DFT results

Calculations on LaCoAs in I41md, #109 (on the lattice of LaRhAs) with HISS yield a max. atomic spin moment m_s of 1.746 μ_B.

Calculations on spinel MgV2O4 with HSE06 (remark: not the ground state) yield a max. atomic spin moment m_s of 1.867 μ_B. In experiments on MgV2O4 (Fd-3m), the ordered moment is 0.47 μB (for V, the component along c, at a low temperature, by neutron diffraction, on a single crystal).

Calculations on Mg5VO6 in C2/m with LDA yield a max. atomic spin moment m_s of 2.572 μ_B.

Calculations on AuCrS2 in R-3m, #166 (+2% biaxial strain in the (10-10) plane, other dimensions held) with r²SCAN+rVV10 yield a max. atomic spin moment m_s of 2.923 μ_B.

With HISS, we obtain for MnGe2I6 in C2/m, #12 (on the lattice of MgGe2I6) a max. atomic spin moment m_s of 4.736 μ_B.

With HSE06, we obtain for MnPd2PtO6 in Cmmm a max. atomic spin moment m_s of 4.447 μ_B.

Calculations on Cs4IrO4 in C2/m, #12 with vdW-DF-C09 yield a max. atomic spin moment m_s of 1.530 μ_B.

With HSE06, we obtain for MnGa2SO3 in P1 (remark: not the ground state; doubtful: two programs disagree under PBEsol) a max. atomic spin moment m_s of 4.305 μ_B.

Calculations on NaOsF6 in R-3, #148 with r²SCANh yield a max. atomic spin moment m_s of 1.705 μ_B.

Calculations on NiSiO3 in R-3, #148 (-0.75% uniaxial strain along [0001]) with r²SCAN yield a max. atomic spin moment m_s of 1.679 μ_B, a strain-induced change in total energy of 0.522 meV/atom and a uniaxial stress σ (positive in tension) of -2.570 GPa.

With r²SCAN+SOC, we obtain for MgVO3 in Cmcm, #63 (-2% uniaxial strain along [001]) a max. atomic spin moment m_s of 1.016 μ_B and a maximum on-site orbital magnetic moment (absolute value) of 0.010 μ_B.

Calculations on La2GaCoO6 in R-3, #148 (on the lattice of La2InGaO6) with r²SCAN yield a max. atomic spin moment m_s of 3.044 μ_B.

With HSE03, we obtain for TiMnTe4 in P-3m1, #164 (+1.5% shear strain between [11-20] and [0001]) a max. atomic spin moment m_s of 3.954 μ_B.

Calculations on NaRuF6 in P312, #149 with HSE06 yield a max. atomic spin moment m_s of 1.898 μ_B.

With HSEsol, we obtain for FeCdSn2SbAs3 in Cm, #8 (remark: not the ground state) a max. atomic spin moment m_s of 3.441 μ_B.

With LDA, we obtain for MnSb2O6 in P-31m, #162 a max. atomic spin moment m_s of 4.397 μ_B. When MnSb2O6 (P321) is measured, the ordered moment is 4.12 μB (for Mn, 6 K, neutron powder diffraction).

Calculations on CsErS2 in R-3m, #166 (-1.2% biaxial strain in the (0001) plane) with PBEsol+SOC yield a max. atomic spin moment m_s of 2.614 μ_B and a maximum on-site orbital magnetic moment (absolute value) of 4.045 μ_B.

Calculations on Mn3HgTe4 in P1, #1 (-1.5% uniaxial strain along [010]) with r²SCAN+rVV10 yield a max. atomic spin moment m_s of 4.493 μ_B.

With HSE06, we obtain for Ba2V2Se2OF2 in I4/mmm, #139 (remark: not the ground state) a max. atomic spin moment m_s of 2.382 μ_B.

Calculations on 2H-VTe2 in P63/mmc with MS0 yield a max. atomic spin moment m_s of 1.166 μ_B.

Calculations on CuGeF6 in P-1, #2 (-1.5% biaxial strain in the (001) plane) with MS-B86bl yield a max. atomic spin moment m_s of 0.807 μ_B.

With GGA-PBEsol, we obtain for Cs3CuF6 in P-1 (at 4 GPa) a max. atomic spin moment m_s of 1.116 μ_B.

Calculations on MgMnC2O6 in R-3, #148 (-1.5% biaxial strain in the (10-10) plane, other dimensions held) with M08-SO yield a max. atomic spin moment m_s of 4.592 μ_B.

Calculations on Cs2KMoBrF5 in I4mm (+3% biaxial strain in the (001) plane) with LDA yield a max. atomic spin moment m_s of 2.517 μ_B.

Calculations on V3GaO8 in Cm, #8 with PBEsol+SOC yield a max. atomic spin moment m_s of 0.899 μ_B and a maximum on-site orbital magnetic moment (absolute value) of 0.018 μ_B.

Calculations on Cu2FeI4 in I-42m, #121 with PBEsol+SOC yield a max. atomic spin moment m_s of 3.235 μ_B and a maximum on-site orbital magnetic moment (absolute value) of 0.149 μ_B.

With HSE06, we obtain for Hf6Nb2VIn3 in Cmmm, #65 (remark: doubtful) a max. atomic spin moment m_s of 2.528 μ_B.

Calculations on CaMgVI6 in P312, #149 (+1% biaxial strain in the (0001) plane) with rVV10 yield a max. atomic spin moment m_s of 2.735 μ_B, a strain-induced change in total energy of 1.096 meV/atom and a ⟨σ_∥⟩ (tension positive) of 0.485 GPa.

Calculations on cubic MnZrF6 in Fm-3m with AM05 yield a max. atomic spin moment m_s of 4.614 μ_B.

Calculations on NiO in R-3m (-0.75% uniaxial strain along [11-20]) with DD-PBE0 yield a max. atomic spin moment m_s of 1.422 μ_B. Experiment gives unstrained NiO (rhombohedral, R-3m) an ordered moment of 2 μB (for Ni, neutron diffraction).

Calculations on InNiF6 in R-3 with HSE06 (remark: doubtful: the run may have ended in a false, metastable or unconverged electronic or spin state) yield a max. atomic spin moment m_s of 0.911 μ_B.

Calculations on CoO in R3m, #160 with TM yield a max. atomic spin moment m_s of 2.356 μ_B. In the lab, CoO (Fm-3m) shows an ordered moment of 3.8 μB (for Co, bulk).